Calculated properties

1. WS2 (I-42d), on the lattice of SnS2: GGA-PBEsol theoretical VBM–CBM gap 0.0 eV [expt.: unstrained WS2 (2H, P63/mmc): band gap 1.35 eV]
2. ordered Rb$_{0.6}$Na$_{0.4}$Br (I4/mmm, tetragonal): r2SCAN+D3(BJ) electron effective mass 0.38 m_0
3. Cd$_{2}$Cl$_{6}$Zn, isolated sheet, on the lattice of Mg2ZnCl6: GGA-PBE electron affinity 3.7 eV
4. Cr$_{3}$GaO (Pm-3m, cubic): GGA-PBEsol density 7.407 g/cm³, average nearest-neighbour interatomic distance 2.049 Å, lattice parameter a 3.784 Å, mean bond length between the O site and its 6 nearest neighbours 1.892 Å